How well do first-principles methods describe sternbergite (AgFe2S3)?

Volume: experiment: 20.36 Å³/atom (diffraction) | calculated: r2SCAN meta-GGA 20.59 Å³/atom
Density: experiment: 4.303 g/cm³ (sternbergite, 298 K, X-ray cell volume); 4.22 g/cm³ (sternbergite) | calculated: r2SCAN meta-GGA 4.24 g/cm³